{"compound": "CS2", "space_group": "P42/mnm", "system": "at 6 GPa", "method": "rVV10", "mean atomic volume [Å^3/atom]": 19.0}
{"compound": "Sc2InSe", "space_group": "R-3m", "system": "-3% uniaxial strain along [11-20]", "method": "PET-OMat-S (machine-learned potential)", "mean atomic volume [Å^3/atom]": 22.5}
{"compound": "rhombohedral RbSmO₂", "space_group": "R3̄m", "method": "MACE-MPA-0 (machine-learned potential)", "mean atomic volume [Å^3/atom]": 18.7, "experiment": "volume 18.23 Å³/atom (diffraction)"}
{"compound": "tetragonal AgCuSeO₄", "space_group": "I4̄", "method": "DFT (PBEsol)", "mean atomic volume [Å^3/atom]": 14.0}
{"compound": "tetragonal BaVNiP₂", "space_group": "I4̄m2", "system": "-1% biaxial strain in the (001) plane", "method": "MACE-MPA-0 (machine-learned potential)", "mean atomic volume [Å^3/atom]": 19.4}
{"compound": "CaLaAuGa", "space_group": "F-43m", "method": "DFT (PBEsol)", "mean atomic volume [Å^3/atom]": 24.7}
{"compound": "monoclinic W₃Se₄Te₂", "space_group": "Cm", "system": "at 4.5 GPa", "method": "rev-vdW-DF2", "mean atomic volume [Å^3/atom]": 20.6}
{"compound": "tetragonal Au₅In", "space_group": "P4/mmm", "method": "DFT (r2SCAN)", "mean atomic volume [Å^3/atom]": 18.4}